First-principles data

| Formula | Space group | Case | Functional | Remark | Bulk modulus K [GPa] | observed |
|---|---|---|---|---|---|---|
| CsCl-type NiSi | - | - | MACE-MPA-0 (machine-learned potential) | - | 168 | NiSi (Pnma): bulk modulus = 165 GPa (powder, 300 K, synchrotron X-ray diffraction in a diamond anvil cell) |
| CuMgO₂ | Amm2, #38 | - | PET-OMat-S (machine-learned potential) | - | 123 | - |
| InGaAlP3 | P3m1 | on the lattice of InGaAlAs3 | PET-MAD-S 1.6+D3(BJ) (machine-learned potential) | - | 49 | - |
| Co<sub>15</sub>Al<sub>4</sub> | No. 123 | - | MEAM (force field) | - | 185 | - |
| Pb<sub>3</sub>Si<sub>5</sub> | No. 25 | - | PET-OMat-S (machine-learned potential) | - | 49 | - |
| B20 CoSi | P213 | - | GFN1-xTB (tight binding) | - | 195 | bulk modulus = 207 GPa |
| InNa<sub>2</sub>AgO<sub>2</sub> | No. 107 | - | MACE-MPA-0+D3(BJ) (machine-learned potential) | - | 41 | - |
| CdMgSSe | P3m1 | - | PBEsol | - | 55 | - |
| ZrVN<sub>2</sub> | No. 123 | - | PBEsol | - | 255 | - |
| CrCo<sub>2</sub> | No. 139 | - | MEAM (force field) | - | 194 | - |
| PbSiGe<sub>2</sub> | No. 160 | - | SevenNet-0 (machine-learned potential) | doubtful: it relaxed to a cell whose proportions differ from the given one's by over 8% | 41 | - |
| NbPtNi | Imm2 | - | PET-OMat-S (machine-learned potential) | - | 216 | - |
| TiTa<sub>3</sub>Co<sub>8</sub> | No. 156 | - | MACE-MPA-0 (machine-learned potential) | - | 209 | - |
| Ba<sub>2</sub>CaWO<sub>6</sub> | No. 87 | - | PBE | - | 111 | - |
| Zr<sub>5</sub>HfCN<sub>5</sub> | No. 156 | - | PET-OMAD-S (machine-learned potential) | - | 236 | - |
| Hg4SeS3 | P-43m | - | PBEsol | - | 58 | - |